We ran PBEsol on GaSbP2 in P-4m2 and found that its ΔEf is 0.16 eV/atom. We ran r2SCAN on Sn5Ge7 in C2 and found that its ΔEf is 0.19 eV/atom. When Sr2ZrSnO6 in P4/mmm is calculated with LDA (remark: doubtful: it includes the strain energy of another functional's geometry), the ΔEf is -3.16 eV/atom. When GeInSbTe4 in R3m is calculated with r2SCAN (remark: doubtful: it includes the strain energy of another functional's geometry), the ΔEf is -0.03 eV/atom. When Li2CuTeS3I in Cm is calculated with PBE, the ΔEf is -0.58 eV/atom. When cubic LaAlO3 in Pm-3m is calculated with r2SCAN, the ΔEf is -3.62 eV/atom. When LaAlO3 (perovskite, R-3c) is measured, the formation enthalpy is -1801.6 kJ/mol (298 K). We ran SevenNet-0 (machine-learned potential) on Na2AgCuO4 in Amm2 and found that its ΔEf is -0.84 eV/atom. When Al3PAs2 in Imm2 is calculated with r2SCAN, the ΔEf is -0.67 eV/atom. We ran LDA on MgAg in P3m1 and found that its ΔEf is -0.08 eV/atom. Experiment gives MgAg (Pm-3m) a formation enthalpy of -36.9 kJ/mol (at 273 K, by solution calorimetry). When La2FeZrS6 in Fm-3m is calculated with PBEsol, the ΔEf is -1.49 eV/atom. We ran MACE-MPA-0 (machine-learned potential) on TiNbRu2 in P4/mmm and found that its ΔEf is -0.49 eV/atom. When Cu3PBi in P-6m2 is calculated with PET-MAD-S 1.6 (machine-learned potential), the ΔEf is 0.24 eV/atom.